Co21NiPt2 (space group Immm) (pressure: 1.5 GPa) was studied in DFT (r2SCAN), where its volume equals 11.2 Å³ per atom.
C24H16S2 (space group P2_1/c) (pressure: 1.5 GPa) was studied in r2SCAN+D3(BJ)-ATM, where its volume equals 8.9 Å³ per atom. In experiments on C24H16S2 (P21/c) at ambient pressure, the volume is 10.14 Å³/atom (293 K, diffraction).
Te2Se (space group R3m) (-2.4% biaxial strain in the (0001) plane) was studied in HSE06+D3, where its volume equals 29.7 Å³ per atom.
Within DFT (LDA), Co3Ga (space group Cmcm) (spins ferromagnetic) is found to have a volume of 10.6 Å³ per atom.
Within rMS-RPBEl, As2Mo (space group Cmc2_1) (pressure: 3 GPa) is found to have a volume of 16.6 Å³ per atom. When As2Mo (C2) at ambient pressure is measured, the volume is 16.77 Å³/atom (diffraction).
Within PET-MAD-S 1.6 (machine-learned potential), ClIP2Sr4 (space group R-3m) is found to have a volume of 32.4 Å³ per atom.
Within rVV10, CuPd4Pt3 (space group I4/mmm) (pressure: 15 GPa) is found to have a volume of 14.4 Å³ per atom.
AlLiSe2 (space group Aem2) was studied in DFT (r2SCAN), where its volume equals 23.2 Å³ per atom.
HfMgPtZn (space group P4_2/mmc) (ε_biax = +2.4% in the (001) plane) was studied in DFT (PBEsol), where its volume equals 16.9 Å³ per atom.
AsC2CdHf4 (space group P-6m2) was studied in DFT (PBEsol), where its volume equals 16.3 Å³ per atom.
Ag6LaSi2 (space group P4/mmm) was studied in DFT (LDA), where its volume equals 17.5 Å³ per atom.
Within DFT (PBEsol), MoN4Ta2W (space group P3m1) is found to have a volume of 10.3 Å³ per atom.
Within DFT (r2SCAN), B4CoFe2Ni (space group Pm) (chemically ordered, Amm2) is found to have a volume of 7.8 Å³ per atom.
SSeV (space group Cm) ((010)-layered antiferromagnetic order) was studied in r2SCAN+D3(BJ), where its volume equals 18.5 Å³ per atom.
Within DFT (PBEsol), CuMn2Ni5 (space group I4/mmm) is found to have a volume of 10.9 Å³ per atom.
Within HSE06+D3, C2N4O4Te3 (space group C2/c) (pressure: 1.5 GPa) is found to have a volume of 16.7 Å³ per atom.